* B2 AlNi (space group Pm-3m), +4.5% biaxial strain in the (111) plane: DFT (r2SCAN) minimum optical phonon frequency ω_min at the Γ point (imaginary modes negative) 239.9 cm⁻¹
* Li2TaNbO6 (space group #148), (0001) plane strained biaxially by -2.4%: PET-OMAD-S (machine-learned potential) strain energy 9.092 meV atom⁻¹, mean in-plane normal stress in the tension-positive convention -5.941 GPa
* Ti2HfCN2 (space group #71): DFT-PBEsol formation energy from the elements -1.6 eV atom⁻¹
* Ta2O5 (space group Pbam): DFT (r2SCAN) volume 17 A^3/atom [experiment: Ta2O5 (Pmmm): volume = 12.73 Å³/atom (diffraction)]
* barium ferroniobate (Ba2FeNbO6) (space group #225): DFT (r2SCAN) (remark: doubtful) directionally averaged hole effective mass (harmonic mean) 0.699 mₑ
* V2InC (space group P63/mmc): DFT-PBE DOS near EF (about ±0.2 eV) 0.669 states/eV per atom
* CdZn3S4 (space group #156): DFT (r2SCAN) electron band mass 0.19 mₑ
* NbMo2CrN4 (space group #10), [100] axis strained uniaxially by +2.25%: PET-OMat-S (machine-learned potential) volume 10 A^3/atom
* c-boron nitride, +2% biaxial strain parallel to (001), zero out-of-plane strain: DFT-PBE static k value 7 [experiment: unstrained BN (F-43m): static permittivity = 7.1 (300 K, infrared reflectivity)]
* γ-trisilicon tetranitride (space group #227), pressure: 3 GPa: PET-MAD-S 1.6 (machine-learned potential) volume 8 A^3/atom [experiment: Si3N4 (P63/m) at ambient pressure: volume = 10.42 Å³/atom (diffraction)]
* FeGa (space group Pm-3m): DFT-PBEsol DOS near EF (about ±0.2 eV) 1.158 states/eV per atom, average Fermi velocity 2.802 10⁵ m/s, electron spin polarization in an energy window around EF -72.93 %, Voigt–Reuss–Hill shear modulus 91.30 GPa, aggregate Young's modulus Y (VRH) 237.8 GPa, elastic modulus C11 266.6 GPa
* InGe2SbS5, ultrathin sheet, biaxially strained in plane by +2.4%: DFT-PBE calculated VBM–CBM gap 0.8 eV
* CoPtCu4 (space group R-3m): WC DOS near EF (about ±0.2 eV) 1.152 states/eV per atom, electron spin polarization in an energy window around EF -61.02 %, largest atomic spin magnetic moment 1.587 μB
* GeSb2Se2Te2 (space group #166): PBE+D3(BJ) DOS near EF (about ±0.2 eV) 0.439 states/eV per atom
* GeSi5C6 (space group #156): DFT-PBE a 3.121 Å, lattice constant c 15.32 Å, volumetric mass density 3.662 g/cm^3, average nearest-neighbor distance ⟨dNN⟩ 1.902 Å, shortest Ge–X distance (X in the first shell) 1.937 Å, maximum distance from Ge to its first-shell neighbors 2.003 Å
* YFe3AlSi (space group #194): MACE-MPA-0 (machine-learned potential) minimum optical phonon frequency ω_min at the Γ point (imaginary modes negative) 68.63 cm⁻¹
* Li2AgBi (space group #123), P4/mmm atomic arrangement with 33% mixed pairs: DFT (LDA) (remark: doubtful) DOS near EF (about ±0.4 eV) 0.239 states/eV per atom, energy relative to the Fm-3m ordering 79.86 meV atom⁻¹
* Mg3ZnO4 (space group #123): MACE-MPA-0 (machine-learned potential) Voigt–Reuss–Hill shear modulus 97.55 GPa, aggregate Young's modulus Y (VRH) 241.7 GPa, energy difference ΔE with respect to the R-3m phase 0.02 meV atom⁻¹
* CdZnS2 (space group P3m1), +2% biaxial strain in the (0001) plane: DFT (LDA) calculated VBM–CBM gap 1.1 eV
* GaAlO3 (space group R3m), +1.6% biaxial strain in the (11-20) plane: DFT-PBEsol directionally averaged hole effective mass (harmonic mean) 0.781 mₑ, strain energy 4.899 meV atom⁻¹, mean in-plane normal stress in the tension-positive convention 5.363 GPa
* MgB2Cl8 (space group #164): r2SCAN+D3(BJ) (remark: doubtful: it includes the strain energy of another functional's geometry) formation energy from the elements -1.2 eV atom⁻¹
* Mg2Zn2SeTe3 (space group Fmm2): DFT (r2SCAN) volume 29 A^3/atom
* BaSrZrTiO6 (space group #216), (001) plane strained biaxially by -1%: B3LYP calculated VBM–CBM gap 4.2 eV
* Rb3CrBr6 (space group #139): DFT (r2SCAN) largest atomic spin magnetic moment 3.001 μB
* KLiTa2O6 (space group #155), pressure: 1.5 GPa: PET-MAD-S 1.6+D3(BJ) (machine-learned potential) volume 12 A^3/atom
* FePtNi (space group P3m1), +2% biaxial strain in the (0001) plane, other dimensions held: DFT-PBEsol average nearest-neighbor distance ⟨dNN⟩ 2.526 Å, shortest Ni–X distance (X in the first shell) 2.461 Å, maximum distance from Ni to its first-shell neighbors 2.693 Å
* Ca3VO4 (space group #221): revPBE largest atomic spin magnetic moment 2.541 μB
* HfZrO4 (space group P-4m2), +0.8% uniaxial strain along [110]: DFT-PBE volume 11 A^3/atom
* Li4H4SeSO10 (space group #1), [100] axis strained uniaxially by +1%: HSE06@PBE calculated VBM–CBM gap 6.4 eV
* ZrTi3Si4 (space group #6), (001) plane strained biaxially by -0.5%: DFT (r2SCAN) maximum distance from Ti to its first-shell neighbors 2.853 Å, lattice strain perpendicular to the (001) planes 0.430 %
* thallium calcium chloride (TlCaCl3) (space group #221), lattice fixed to that of CsCaCl3: MACE-MPA-0 (machine-learned potential) minimum optical phonon frequency ω_min at the Γ point (imaginary modes negative) -41.44 cm⁻¹
* Si2GeO6 (space group #21), (001) plane strained biaxially by -2.4%: DFT-PBE maximum distance from Ge to its first-shell neighbors 1.739 Å, lattice strain perpendicular to the (001) planes 2.881 %